Rb2SiO3 (P21/c): calculated and measured properties

Volume: calculated: r²SCAN 18.79 Å³/atom | experiment: 19.01 Å³/atom (diffraction)